Compound; Symmetry; Case; Theory; Remark; Result; lab value
NiPt2; I4/mmm; -; HSE06; doubtful: it includes the strain energy of another functional's geometry; E_form -0.29 eV per atom; -
hcp Ag; P6_3/mmc; -; r2SCAN; -; "unit-cell edge length a 2.908 angstrom; unit-cell edge length c 4.735 angstrom; density 10.33 g/cm³; ⟨dNN⟩ 2.902 angstrom; average nearest-neighbor distance around Ag (CN = 12) 2.905 angstrom"; "a = 2.93, c = 4.79 Å (diffraction); Ag (Fm-3m): density 10.5 g/cm³ (pure)"
2H-CuO2Y; -; -; BEEF-vdW; -; atomic volume 15.9 Å3/atom; -
AgAsCuO2PTh2; Pmm2; m/n superlattice, m = 1, n = 1; PBEsol; -; near-Fermi-level density of states (DOS, window half-width ≈ 0.4 eV) 0.046 states/eV per atom; -